DFT results

Task: estimate the DFT (r2SCAN) result for a scandium dopant on a rhodium site in CsCl-type RhAl (1/16 substitution).
Answer: lattice constant a 3.002 Å, mean distance from the doped site to its 8 nearest neighbours 2.726 Å and change in volume per atom 2.447 %

Q: What does DFT (r2SCAN) give for Sc<sub>2</sub>HfIn<sub>3</sub> [P4/mmm, No. 123]?
A: The lattice constant a is 3.177 Å, the lattice constant c is 12.99 Å, the density is 7.761 g/cm³, the mean distance to the nearest neighbour is 3.119 Å and the shortest distance between two atoms is 3.116 Å.

Q: What does DFT (r2SCAN) give for BaCaMn<sub>2</sub>O<sub>5</sub> [P4/mmm, No. 123] (remark: not the ground state)?
A: The lattice constant a is 3.874 Å and the lattice constant c is 7.522 Å.

Task: estimate the DFT (r2SCAN) result for a molybdenum dopant on an arsenic site in luzonite (Cu<sub>3</sub>AsS<sub>4</sub>) (1/4 substitution).
Answer: lattice constant a 5.270 Å, lattice constant c 10.47 Å, mean distance from the doped site to its 4 nearest neighbours 2.251 Å and change in volume per atom 0.401 %

Task: estimate the rVV10 result for a tellurium dopant on a selenium site in ordered PbS<sub>0.75</sub>Se<sub>0.25</sub> [Pmmm, No. 47] (1/4 substitution).
Answer: lattice constant a 4.314 Å, lattice constant b 6.117 Å, lattice constant c 8.641 Å, mean distance from the doped site to its 6 nearest neighbours 3.160 Å and change in volume per atom 1.218 %

Q: What does DFT (r2SCAN) give for Br substituting for Se (next to 3 Mg and 1 Zn) in MgCd2ZnSe4 [P3m1] (1 in 16)?
A: The lattice constant a is 4.243 Å, the lattice constant c is 13.95 Å, the mean distance from the doped site to its 4 nearest neighbours is 2.802 Å and the change in volume per atom is 1.963 %.

Q: What does DFT (r2SCAN) give for Ru<sub>2</sub>Ni<sub>3</sub>Cu<sub>2</sub> [R3m, No. 160]?
A: The lattice constant a is 2.587 Å and the lattice constant c is 43.15 Å.

Q: What does DFT (PBEsol) give for Al substituting for Sn (next to 6 Se) in Sn2Ge3SSe4 [Cm] (1 in 6)?
A: The lattice constant a is 6.910 Å, the lattice constant b is 3.999 Å, the lattice constant c is 16.50 Å, the mean distance from the doped site to its 6 nearest neighbours is 2.680 Å and the change in volume per atom is -2.140 %.

Q: What does hybrid DFT (HSE06) give for AuSbTe [C2/c, No. 15]?
A: The lattice constant a is 12.00 Å, the lattice constant b is 4.697 Å, the lattice constant c is 12.50 Å, the density is 8.722 g/cm³, the mean distance to the nearest neighbour is 2.713 Å and the β of the conventional cell is 105.1 °.
In experiments on it, a = 11.956, b = 4.483, c = 12.341 Å (295 K, powder X-ray diffraction, on the paper's own axes).

Q: What does DFT (PBEsol) give for Hf<sub>4</sub>Sn<sub>4</sub>Ge<sub>8</sub>SO<sub>31</sub> [Cm, No. 8]?
A: The lattice constant a is 9.319 Å, the lattice constant b is 12.33 Å and the lattice constant c is 10.35 Å.

Q: What does DFT (r2SCAN) give for PtI3 [C2/c]?
A: The lattice constant a is 6.978 Å, the lattice constant b is 12.23 Å and the lattice constant c is 13.45 Å.

Task: estimate the DFT (r2SCAN) result for a tellurium dopant on a copper site in alpha-CuGaO<sub>2</sub> (25% Te-doped).
Answer: lattice constant a 2.965 Å, lattice constant c 18.06 Å, mean distance from the doped site to its 2 nearest neighbours 2.099 Å and change in volume per atom 4.383 %

Q: What does DFT (r2SCAN) give for Ag<sub>3</sub>CuF<sub>8</sub> [R-3m, No. 166]?
A: The lattice constant a is 7.429 Å and the lattice constant c is 9.521 Å.

Q: What does hybrid DFT (HSE06) give for YBiV<sub>2</sub>O<sub>8</sub> [I-4m2, No. 119]?
A: The lattice constant a is 7.221 Å, the lattice constant c is 6.335 Å, the density is 5.306 g/cm³, the mean distance to the nearest neighbour is 1.808 Å and the shortest distance between two atoms is 1.696 Å.

Task: estimate the DFT (r2SCAN) result for a germanium dopant on a bismuth site in Ba<sub>2</sub>BiSbO<sub>6</sub> [C2/m, No. 12] (1/4 substitution).
Answer: lattice constant a 10.42 Å, lattice constant b 6.101 Å, lattice constant c 6.077 Å, mean distance from the doped site to its 6 nearest neighbours 2.136 Å and change in volume per atom -0.040 %

Task: estimate the hybrid DFT (HSE06) result for Ba<sub>5</sub>Bi<sub>2</sub>O<sub>2</sub> [C2/m, No. 12].
Answer: lattice constant a 14.29 Å, lattice constant b 5.628 Å, lattice constant c 8.133 Å, density 5.982 g/cm³, mean distance to the nearest neighbour 2.752 Å and β of the conventional cell 105.3 °

Q: What does DFT (r2SCAN) give for MgAg3Zn3 [P63/m]?
A: The lattice constant a is 7.595 Å, the lattice constant c is 4.477 Å, the density is 8.079 g/cm³, the mean distance to the nearest neighbour is 2.711 Å and the shortest distance between two atoms is 2.690 Å.

Q: What does DFT (PBEsol) give for NiCu [C2/m]?
A: The lattice constant a is 8.204 Å, the lattice constant b is 2.479 Å, the lattice constant c is 4.314 Å, the density is 9.395 g/cm³, the mean distance to the nearest neighbour is 2.441 Å and the β of the conventional cell is 99.94 °.

Q: What does hybrid DFT (HSE06) give for zinc-blende ZnTe?
A: The lattice constant a is 6.146 Å.
In the lab, it shows a = 6.08 Å (zincblende (B3)).

Task: estimate the DFT (r2SCAN) result for YbP [Fm-3m].
Answer: lattice constant a 5.601 Å
Measurements on it find a = 5.554 Å (NaCl type).

Task: estimate the DFT (r2SCAN) result for SrAu<sub>4</sub>CuGa<sub>2</sub> [R-3m, No. 166].
Answer: lattice constant a 4.399 Å, lattice constant c 28.03 Å, density 11.43 g/cm³, mean distance to the nearest neighbour 2.698 Å and shortest distance between two atoms 2.597 Å

Task: estimate the DFT (r2SCAN) result for an aluminum dopant on a tin site in SnWO<sub>5</sub> [C2, No. 5] (1/4 substitution).
Answer: lattice constant a 12.68 Å, lattice constant b 4.803 Å, lattice constant c 5.490 Å, mean distance from the doped site to its 6 nearest neighbours 1.936 Å and change in volume per atom -2.603 %

Task: estimate the hybrid DFT (HSE06) result for a tungsten dopant on a zinc site in chalcopyrite ZnSiAs<sub>2</sub> [I-42d, No. 122] (1/10 substitution).
Answer: lattice constant a 5.628 Å, lattice constant c 10.99 Å, mean distance from the doped site to its 4 nearest neighbours 2.433 Å and change in volume per atom 0.384 %

Task: estimate the DFT (r2SCAN) result for a sulfur dopant on a nitrogen site (next to 6 Ti) in HfTi<sub>2</sub>N<sub>3</sub> [P4/nmm, No. 129] (1/24 substitution).
Answer: lattice constant a 3.100 Å, lattice constant c 13.15 Å, mean distance from the doped site to its 6 nearest neighbours 2.365 Å and change in volume per atom 2.146 %